Calculated properties

Crystal & Symmetry & System & Theory & Remark & Result & measured \\
\hline
Sr2PtHg & R3m, no. 160 & - & PET-MAD-S 1.6 (machine-learned potential) & - & bulk modulus 34 GPa & - \\
cubic perovskite SrNbO3 & Pm-3m, no. 221 & ε_biax = -1% in the (001) plane & optB88-vdW & - & density of states within about 0.2 eV of the Fermi energy 0.241 states/eV per atom & - \\
AuCrS2 & P2/c & - & r2SCAN & not the ground state & cell volume per atom 18.8 Å^3/atom & AuCrS2 (R3m): volume 18.78 Å³/atom (diffraction) \\
SrPtTeO6 & P312, no. 149 & - & r2SCAN & - & elastic constant C13 63.82 GPa; elastic constant C33 114.0 GPa; elastic constant C44 45.14 GPa; polycrystalline Poisson's ratio ν (Hill average) 0.308; polycrystalline longitudinal sound velocity 5.123 km s⁻¹; speed of sound (shear waves, polycrystal) 2.701 km s⁻¹ & - \\